Computed values

* trigonal Sc<sub>3</sub>C<sub>2</sub> (space group P-3m1): LDA cell volume per atom 15.5 Å³ per atom
* orthorhombic MgY<sub>2</sub>In (space group Immm): HSEsol cell volume per atom 25.7 Å³ per atom
* cubic TiRe<sub>2</sub>Mo (space group Fm-3m): r2SCAN cell volume per atom 15.1 Å³ per atom
* hexagonal Ti<sub>2</sub>Hf<sub>3</sub>CN<sub>4</sub> (space group P-6m2): MS-PBEl cell volume per atom 11.3 Å³ per atom
* cubic MgTiCu<sub>4</sub> (space group F-43m): PBEsol cell volume per atom 13.4 Å³ per atom
* TaCu5 (space group P-62m): N12 cell volume per atom 12.7 Å³ per atom
* orthorhombic Si<sub>2</sub>GeSn (space group Fmm2), at 1 GPa: PBEsol cell volume per atom 24.8 Å³ per atom
* monoclinic Ba<sub>4</sub>ZnCdAs<sub>4</sub> (space group Cm): r2SCAN (remark: doubtful: this method may have relaxed the cell to another structure than the given one) cell volume per atom 32.7 Å³ per atom
* BaPdZn2 (space group R-3m): PBEsol cell volume per atom 23.3 Å³ per atom
* orthorhombic CdZrZnSn (space group Pmmm): PET-MAD-S 1.6 (machine-learned potential) cell volume per atom 19.9 Å³ per atom
* tetragonal TiNbO<sub>4</sub> (space group I-4m2), -1% uniaxial strain along [001]: PBEsol cell volume per atom 12.1 Å³ per atom
* hexagonal close-packed ruthenium: r2SCAN cell volume per atom 13.5 Å³ per atom; vs measured: volume 13.57 Å³/atom (diffraction)
* NiPt3Al8 (space group Pm-3m): EAM (force field) cell volume per atom 16.7 Å³ per atom
* tetragonal CoAg<sub>2</sub>Cu (space group P4/mmm): HSE12s (remark: doubtful) cell volume per atom 15.6 Å³ per atom
* orthorhombic SiGe (space group Pmma), at 1 GPa: PBEsol cell volume per atom 21.0 Å³ per atom
* ramsdellite TiO2 (space group Pnma), +1.2% biaxial strain in the (100) plane: HSE06 cell volume per atom 11.5 Å³ per atom; vs measured: unstrained TiO2 (Pnma): volume 11.43 Å³/atom (diffraction)
* tetragonal Cs<sub>2</sub>TiBr<sub>5</sub>I (space group I4mm), -0.5% biaxial strain in the (110) plane: r²SCANh+SOC cell volume per atom 36.6 Å³ per atom
* tetragonal CoPtNiAl<sub>3</sub> (space group P4mm): MACE-MPA-0 (machine-learned potential) cell volume per atom 12.7 Å³ per atom
* cubic MgLaCuZn (space group F-43m): WC cell volume per atom 20.4 Å³ per atom
* Rb4HCl3 (space group Cmmm), at 4 GPa: LDA cell volume per atom 27.0 Å³ per atom
* monoclinic CsRbAl<sub>2</sub>S<sub>4</sub> (space group C2), -2% uniaxial strain along [010]: r2SCAN cell volume per atom 29.8 Å³ per atom
* orthorhombic strontium pyrotantalate (space group Cmcm), at 15 GPa: r2SCAN cell volume per atom 12.6 Å³ per atom; vs measured: Sr2Ta2O7 (Cmc21) at ambient pressure: volume 13.84 Å³/atom (diffraction)
* trigonal Sn<sub>7</sub>Ge<sub>3</sub>PbSi (space group P3m1): PBEsol cell volume per atom 30.9 Å³ per atom
* rhombohedral Mg<sub>3</sub>Zn<sub>4</sub>O<sub>7</sub> (space group R3m), +1% biaxial strain in the (0001) plane: r2SCAN cell volume per atom 12.0 Å³ per atom